DFT results

compound, experimental value, functional, modulus of rigidity (Hill average) [GPa], Young's modulus (Voigt–Reuss–Hill average) [GPa], elastic stiffness coefficient c11 [GPa], elastic stiffness coefficient c12 [GPa], elastic stiffness coefficient c44 [GPa], Hill-averaged Poisson ratio
face-centered cubic palladium, "shear modulus 48.3 GPa, Young's modulus 112 GPa, C11 227.1 GPa (fcc, 298 K), C12 176 GPa (cubic, single crystal), C44 71.7 GPa (fcc, 298 K), Poisson's ratio 0.39 (polycrystal, 295 K)", GFN1-xTB (tight binding), 12.65, 36.91, 154.9, 147.1, 26.29, 0.459